Compound & Symmetry & Case & measured & Functional & Volume [Å³ per atom] \\
\hline
Al6PAs5 & Cm & - & - & GFN1-xTB (tight binding) & 21.6 \\
rocksalt scandium arsenide & - & under biaxial strain of -2% in the (001) plane & unstrained ScAs (Fm-3m): volume 20.39 Å³/atom (diffraction) & DFT (LDA) & 18.5 \\
rutile germanium dioxide & - & - & volume 9.26 Å³/atom (diffraction) & DFT-PBE & 9.8 \\
CdPbSe2 & R-3m & - & - & DFT-PBE & 26.5 \\
Zn$_7$S$_6$Se & R3m & - & - & SevenNet-l3i5 (machine-learned potential) & 20.7 \\
Co6ZrSiGe5 & P6mm & -1.5% biaxial strain in the (0001) plane & - & DFT-PBEsol & 12.3 \\
cubic perovskite calcium stannate & - & pressurized to 1.5 GPa & CaSnO3 (Pm-3m) at ambient pressure: volume 10.97 Å³/atom (diffraction) & DFT-r2SCAN & 12.9 \\
LaYbAl$_2$O$_6$ & P$\bar{3}$m1 & - & - & MACE-MPA-0 (machine-learned potential) & 12.9 \\
Ti$_2$NbN$_3$ & I4/mmm & under biaxial strain of +1.2% in the (001) plane & - & PET-MAD-S 1.6 (machine-learned potential) & 10.2 \\
PdNiGe & P6$_3$/mmc & - & - & DFT (LDA) & 13.0 \\
Zn$_2$HfSnO$_6$ & R3 & under biaxial strain of +1% in the (0001) plane & - & DFT-PBEsol & 11.5 \\
InGa2AlO6 & Cm & -1% uniaxial strain along [100] & - & SevenNet-l3i5 (machine-learned potential) & 11.4 \\